Simulation summary

cubic double perovskite Ba2BiO6Ta (+1% uniaxial strain parallel to [111]) was studied in HSE06@PBE, where its calculated smallest direct gap equals 3.730 eV. As measured, Ba2BiO6Ta (R-3) has a band gap of 3.2 eV (film, 40 nm, optical absorption).
tetragonal K2NbO6Ta (space group P4/mmm) (+3.6% [001]/[100] shear strain) was studied in r²SCAN+D3(BJ)-ATM (remark: doubtful), where its mean electron mass equals 0.43 m_e.